Computed values

chalcopyrite CdSnAs2 in No. 122 (-1.5% biaxial strain in the (100) plane) was studied in HISS, where its volume equals 27 Å³ per atom.

Within SevenNet-0 (machine-learned potential), Cd1 Mg2 Pd9 in No. 164 (remark: without LO-TO splitting) is found to have a top optical phonon of 208 cm⁻¹.

Within r²SCAN, hexagonal Ga2S3 in No. 169 (-2% biaxial strain in the (0001) plane) is found to have a lowest optical phonon at the zone centre (negative if imaginary) of 44.76 cm⁻¹, a mean electronic relative permittivity of 5.609, a long-wavelength refractive index (mean over directions) of 2.368 and a birefringence (extraordinary less ordinary index) of 0.036. In the lab, unstrained Ga2S3 (β, monoclinic, Cc) shows a size of the birefringence of 0.0239 (single crystal). In the lab, unstrained Ga2S3 (γ, F-43m) shows an electronic permittivity of 5.8 (298 K, infrared reflectivity).

Within HSE06, Hg1 In2 Se2 Te2 in No. 3 is found to have a volume of 33 Å³ per atom.

Ag1 Cu1 Hg1 Si1 Te4 in No. 82 was studied in PBEsol, where its transverse speed of sound in a polycrystal equals 1.676 km/s and its elastic Debye temperature equals 182.6 K.

Within r²SCAN, Ge5 N8 Sn1 in No. 6 is found to have a highest zone-centre vibration of the computed cell of 948.1 cm⁻¹.

D022 VAl3 in I4/mmm (+0.8% uniaxial strain along [100]) was studied in MACE-MPA-0 (machine-learned potential) (remark: without LO-TO splitting), where its top optical phonon equals 328 cm⁻¹.

Within r²SCAN, In4 S1 Sb4 Zn1 in No. 160 is found to have a lowest optical phonon at the zone centre (negative if imaginary) of -25.34 cm⁻¹.

Zn2SSe in R3m was studied in r²SCAN, where its energy relative to the P3m1 structure equals -3.17 meV/atom.

double perovskite Ba2ScNbO6 (at 16 GPa) was studied in PBEsol (remark: doubtful: two programs disagree under PBEsol), where its mean lattice thermal conductivity at 300 K equals 7.572 W/(m K) and its mean lattice thermal conductivity at 300 K with a single isotope of each element equals 7.592 W/(m K).

Al1 Cu1 Mg2 Se4 in No. 121 was studied in PBEsol+D3, where its volume equals 23 Å³ per atom.

Within GFN1-xTB (tight binding), Ru in No. 166 is found to have a volume of 14 Å³ per atom. Measurements on Ru (P63/mmc) find a volume of 13.55 Å³/atom (diffraction).

Cu1 K4 O2 S1 Tl1 in No. 123 was studied in HSE06, where its calculated band gap equals 2.5 eV.

VTaNbC3 in P-3m1 was studied in r2SCAN+rVV10, where its calculated band gap equals 0.0 eV.

Within HSE06, Ga1 Si2 Y2 in No. 71 is found to have a volume of 20 Å³ per atom.

Within PBEsol, Ta3AlC2 in P63/mmc (+1% uniaxial strain along [1-100]) (remark: without LO-TO splitting) is found to have a top optical phonon of 703 cm⁻¹.